r2SCAN+D3(BJ) run on ZrTiVS₆ in Cm, #8, in the ZrTiSnS₆ lattice finished: largest spin moment on one atom = 1.109 μB
r2SCAN meta-GGA run on Zr₂Mo₃Ir in R3̄m, #166, shear strain of +4.5% between the [112̄0] and [11̄00] directions finished: density of states within about 0.2 eV of the Fermi level = 0.722 states/eV per atom, energy relative to the unstrained cell = 7.433 meV/atom, shear stress = 2.929 GPa
optB88-vdW run on LaScGa₂ in P4/mmm, #123 finished: formation energy = -0.59 eV/atom
DFT (PBEsol) run on BeZn₅S₆ in P3m1, #156 finished: formation energy = -0.85 eV/atom
r2SCAN meta-GGA run on TaTi₂SiC₄ in P3m1, #156, uniaxial [0001] strain of -0.8% finished: mean transverse strain = 0.245 %
RPA@r2SCAN run on ScTiN in P3m1, #156 (remark: doubtful: it includes the strain energy of another functional's geometry) finished: formation energy = -1.23 eV/atom
DFT (PBEsol) run on Rb₂TlSbO₄ in Imm2, #44 (remark: without LO-TO splitting) finished: highest zone-center phonon frequency = 718 cm-1
PET-OMAD-S (machine-learned potential) run on Rb₃TeF in Pm3̄m, #221, biaxially strained by +3% in the (001) plane finished: lowest optical phonon at the zone centre (negative if imaginary) = 39.46 cm⁻¹
PBEsol+DMFT run on VAgSi₂ in P4/mmm, #123 finished: largest lasting moment of a d shell in the paramagnet = 0.281 μB, largest instantaneous moment of a d shell = 1.834 μB, mass enhancement of the quasiparticles = 1.221
rigid-ion Morse (force field) run on SrZrO3 in R-3c finished: volume = 14.1 Å³/atom; vs measured: SrZrO3 (Pnma): volume = 13.79 Å³/atom (diffraction)
HSE06 hybrid DFT run on wolframite InNbO₄, pressurized to 4 GPa finished: calculated smallest direct gap = 5.097 eV
HISS run on Sn2Ge5Si in P3m1, -3% uniaxial strain along [0001] finished: volume = 24.4 Å³/atom
SOGGA run on Ti₂Zr₂N₃ in C2/m, #12 finished: formation energy = -1.72 eV/atom
PBEsol+DMFT run on ZrTiSnS₆ in P3m1, #156, uniaxial [112̄0] strain of +1% finished: calculated band gap = 0.68 eV
SOGGA run on Cd₅SSe₃Te in I4mm, #107 finished: calculated band gap = 0.00 eV
r2SCAN+SOC run on Ti4Si3Pt in Cmmm finished: calculated band gap = 0.00 eV